Ti<sub>3</sub>Ru<sub>5</sub> (P4/mmm) by r²SCAN → V/N 14 Å³/atom
PdTiNi<sub>2</sub>Ge<sub>2</sub> (P-6m2) by r²SCAN → formation energy per atom -0.2 eV per atom
ordered Hg<sub>0.5</sub>Mg<sub>0.5</sub>Te (P6<sub>3</sub>mc) by PET-OMAD-S (machine-learned potential) → V/N 34 Å³/atom
NaTaF<sub>6</sub> (P4<sub>2</sub>/mcm) by SG4 → hole effective mass (harmonic mean over directions) 5.141 m_0
MnCoS<sub>2</sub> (P-4m2) by HSE (remark: doubtful: it includes the strain energy of another functional's geometry) → formation energy per atom 0.1 eV per atom
ordered Cs<sub>0.5</sub>K<sub>0.5</sub>CaP (P4mm) by LDA+SOC → lowest q = 0 optical phonon frequency ν<sub>opt</sub> (minus sign if imaginary) 52.01 cm⁻¹
Al2Cu (I4/mmm) by GGA-PBEsol → mean density of states in a window of roughly ±0.2 eV centred on E<sub>F</sub> 0.345 states/eV per atom, average Fermi velocity 11.41 10⁵ m/s, VRH shear modulus G 21.82 GPa, E<sub>VRH</sub> 61.20 GPa, relative total energy (I4/mcm phase taken as zero) 78.39 meV/atom, VRH Poisson's ratio 0.403 [measured: Al2Cu (I4/mcm): shear modulus = 41.4 GPa (4.2 K, ultrasonic pulse-echo), Poisson's ratio = 0.34 (4.2 K, ultrasonic pulse-echo); Al2Cu (theta phase, I4/mcm): Young's modulus = 109.9 GPa (4.2 K, pulse-echo-overlap ultrasound)]
Hf<sub>4</sub>SnS<sub>6</sub>Se<sub>4</sub> (P3m1), 0.5 GPa by rev-vdW-DF2 → V/N 23 Å³/atom
TaAs<sub>2</sub>PO<sub>10</sub> (Fmmm), 8 GPa by DFT-LDA → V/N 9 Å³/atom
CdSnSSe (Pmm2), 2 GPa by HSE → mean density of states in a window of roughly ±0.2 eV centred on E<sub>F</sub> 0.125 states/eV per atom
Cd<sub>2</sub>Ga<sub>2</sub>Sn<sub>3</sub> (P-1), P-1 configuration, 50% heteroatomic pairs by GGA-PBEsol → mean density of states in a window of roughly ±0.4 eV centred on E<sub>F</sub> 0.426 states/eV per atom
Ta<sub>3</sub>Nb<sub>2</sub>Fe (Cmmm), collinear AFM, moments changing sign from one (001) plane to the next by GGA-PBEsol → mean density of states in a window of roughly ±0.4 eV centred on E<sub>F</sub> 0.944 states/eV per atom, spin polarisation near the Fermi level 3.01 %, largest on-site spin moment 0.382 Bohr magnetons, energy difference E − E(FM start) -1.14 meV per Fe atom
NiTa<sub>2</sub>Cl<sub>12</sub> (P-1) by GW (G0W0 from r2SCAN) → theoretical band gap E<sub>g</sub> 4.1 eV
Mn4AlC2As (P-6m2), spins ferromagnetic by r²SCAN → magnetization M 1.1 μB per atom
PAsTe<sub>3</sub> (P2<sub>1</sub>/m) by r²SCAN → density ρ 5.572 g/cc, average nearest-neighbor distance ⟨d<sub>NN</sub>⟩ 2.697 Å, lattice constant a 7.175 Å, cell length b 3.972 Å, c-axis length 10.49 Å, conventional unit cell angle β 103.1 degrees
Mo2ZnC (R-3m) by rev-vdW-DF2 → V/N 13 Å³/atom
Ni<sub>3</sub>AgInBi (P-6m2) by GGA-PBEsol → lowest q = 0 optical phonon frequency ν<sub>opt</sub> (minus sign if imaginary) -55.46 cm⁻¹
Mn<sub>5</sub>ZnGa<sub>4</sub> (P4/mmm), (001) biaxial strain, ε = +1.6% by PBEsol+DMFT → maximum long-time d-shell magnetic moment in the paramagnetic phase 2.711 Bohr magnetons, maximum short-time (τ = 0) d-shell moment 3.060 Bohr magnetons
TiPdGe (P-62m), +2% [1-100] uniaxial strain by r²SCAN → mean transverse normal strain -0.694 %
C<sub>4</sub>H<sub>12</sub>Br<sub>4</sub>CuN<sub>2</sub> (C2/c), 6 GPa by rVV10 → lowest q = 0 optical phonon frequency ν<sub>opt</sub> (minus sign if imaginary) 38.65 cm⁻¹
NbW<sub>2</sub>Mo<sub>8</sub> (C2/m), (010) biaxial strain, ε = -2.4% by DFT-LDA → theoretical band gap E<sub>g</sub> 0.0 eV
WMo<sub>2</sub>Se<sub>6</sub> (P-6m2) by TM (remark: doubtful: it includes the strain energy of another functional's geometry) → formation energy per atom -0.7 eV per atom
La<sub>3</sub>Ni<sub>2</sub>N<sub>6</sub> (I4/mmm), 3 GPa by GGA-PBEsol → V/N 13 Å³/atom
NaBaCoH6 (F-43m) by GGA-PBEsol → electron effective mass m* 0.93 m_0
GeSi<sub>10</sub>C<sub>3</sub> (R3m) by SOGGA (remark: doubtful: it includes the strain energy of another functional's geometry) → formation energy per atom 0.6 eV per atom
Pb₂HFBr₂ (P4̄m2, #115) by PET-MAD-S 1.6 (machine-learned potential) (remark: doubtful: it relaxed to a cell whose proportions differ from the given one's by over 8%) → lowest q = 0 optical phonon frequency ν<sub>opt</sub> (minus sign if imaginary) -85.60 cm⁻¹
Sc2RuAu (Fm-3m), on the lattice of Sc2RuPd by r²SCAN → mean density of states in a window of roughly ±0.2 eV centred on E<sub>F</sub> 0.521 states/eV per atom, average Fermi velocity 6.252 10⁵ m/s, VRH shear modulus G 35.99 GPa, E<sub>VRH</sub> 100.7 GPa, C11 185.5 GPa, C12 156.4 GPa
SrRhGaO<sub>6</sub> (P312) by r²SCAN → V/N 14 Å³/atom
Rb<sub>3</sub>CoH<sub>6</sub> (Fm-3m), 3 GPa by HSE06+BSE → median of the optical transition energies 7.710 eV
CsKInBi (R3m), 1 GPa by HSE → theoretical band gap E<sub>g</sub> 0.7 eV
Cd8S5Se2Te (P3m1) by GGA-PBEsol → formation energy per atom -0.6 eV per atom
PoBiBr (P3m1) by r2SCAN+D3(BJ) → theoretical band gap E<sub>g</sub> 1.0 eV